{"formula": "Nb₂SiC", "sg": "P6₃/mmc", "xc": "HSE06", "calculated band gap [eV]": 0.00}
{"formula": "C49 HfSi2", "sg": "Cmcm", "case": "+0.5% biaxial strain in the (010) plane", "xc": "HSE06", "calculated band gap [eV]": 0.00, "measured": "unstrained HfSi2 (Cmcm): band gap 0 eV (metallic, no gap)"}
{"formula": "Ca₄Si₂Se₇S", "sg": "Pm", "xc": "TASK", "calculated band gap [eV]": 3.66}
{"formula": "LaPt₄Al₃", "sg": "R-3m", "case": "biaxial ε∥ = +2.25%, (11-20) plane", "xc": "HSE06", "calculated band gap [eV]": 0.00}
{"formula": "HfTi2C3", "sg": "P-3m1", "case": "at 5 GPa", "xc": "HSE06", "calculated band gap [eV]": 0.00}
{"formula": "SiTe₂", "sg": "I-42d", "case": "ε_[001] = +1.6%, uniaxial", "xc": "r2SCAN", "calculated band gap [eV]": 1.36}
{"formula": "YAuCu", "sg": "I4mm", "xc": "HSE12s", "calculated band gap [eV]": 0.00}
{"formula": "AgHg₂BSe₄", "sg": "I-4", "case": "biaxial ε∥ = -0.8%, (001) plane", "xc": "HSE06", "calculated band gap [eV]": 0.69}
{"formula": "AlGa₃TiO₈", "sg": "Cm", "case": "at 5 GPa", "xc": "DD-PBE0+SOC", "calculated band gap [eV]": 5.20}
{"formula": "RbCdYBr5Cl", "sg": "P1", "case": "+2% uniaxial strain along [001], other dimensions held", "xc": "HSE06", "calculated band gap [eV]": 4.66}
{"formula": "ZrGaAl₂", "sg": "I4/mmm", "case": "at 5 GPa", "xc": "LDA", "calculated band gap [eV]": 0.00}
{"formula": "Y₂Sc₂AlN₅", "sg": "R3m", "case": "ε_[1-100] = +2%, uniaxial", "xc": "HSE06", "calculated band gap [eV]": 1.10}
{"formula": "FePt₂Rh", "sg": "I-4m2", "case": "at 4 GPa", "xc": "r2SCAN+rVV10", "calculated band gap [eV]": 0.00}
{"formula": "AgC₂N₃", "sg": "Cmcm", "xc": "DSH", "calculated band gap [eV]": 5.73}
{"formula": "InAlBAs₃", "sg": "Cm", "xc": "HSE06", "calculated band gap [eV]": 1.04}
{"formula": "Na₃HF₂", "sg": "Immm", "xc": "evGW0@r2SCAN", "calculated band gap [eV]": 8.76}
{"formula": "Sc₄GaN₅", "sg": "I4/m", "case": "cell parameters taken from Sc₄InN₅", "xc": "HISS+SOC", "calculated band gap [eV]": 2.23}
{"formula": "Pd₅SnSe₂", "sg": "I4/mmm", "case": "biaxial ε∥ = +1.5%, (001) plane", "xc": "rev-vdW-DF2", "calculated band gap [eV]": 0.00}
{"formula": "Mg₆AlGa", "sg": "P4/mmm", "xc": "r2SCAN", "calculated band gap [eV]": 0.00}
{"formula": "layered perovskite Sr₂VO₄", "case": "biaxial ε∥ = +2%, (001) plane", "xc": "r2SCAN", "calculated band gap [eV]": 0.00, "measured": "Sr2VO4 (I4/mmm): band gap 0.2 eV (film, optical conductivity)"}
{"formula": "normal spinel MgAl₂O₄", "xc": "mTASK", "calculated band gap [eV]": 8.31}
{"formula": "Ti₆GaSi", "sg": "Pm-3", "xc": "HSE06", "calculated band gap [eV]": 0.00}
{"formula": "MgSn2O5", "sg": "Cmcm", "xc": "HSE06", "calculated band gap [eV]": 3.60}
{"formula": "BaPdGe₃", "sg": "I4mm", "case": "ε_[110] = -2%, uniaxial", "xc": "HISS", "calculated band gap [eV]": 0.00}
{"formula": "Ag2SnSeSTe", "sg": "Cc", "xc": "r2SCANh", "calculated band gap [eV]": 1.02}
{"formula": "Ag₂ZnGeTe₄", "sg": "I-4", "xc": "r2SCAN", "calculated band gap [eV]": 0.41}
{"formula": "BeTe", "sg": "F-43m", "case": "+1.5% biaxial strain in the (111) plane, other dimensions held", "xc": "DD-PBE0", "calculated band gap [eV]": 2.73, "measured": "unstrained BeTe (zinc blende, F-43m): band gap 2.8 eV (300 K, indirect, optical reflection)"}
{"formula": "RhCu₃", "sg": "Pmm2", "xc": "optB88-vdW", "calculated band gap [eV]": 0.00}
{"formula": "LiCaP", "sg": "P4/nmm", "xc": "HSE06", "calculated band gap [eV]": 1.83}
{"formula": "BeHg₂Se₃", "sg": "Cmc2₁", "xc": "HSE06", "calculated band gap [eV]": 1.19}
{"formula": "Pt₂ZnAl", "sg": "P4/mmm", "xc": "r2SCAN+SOC", "calculated band gap [eV]": 0.00}
{"formula": "Hf2N2O", "sg": "I4/mmm", "xc": "MS2", "calculated band gap [eV]": 2.11}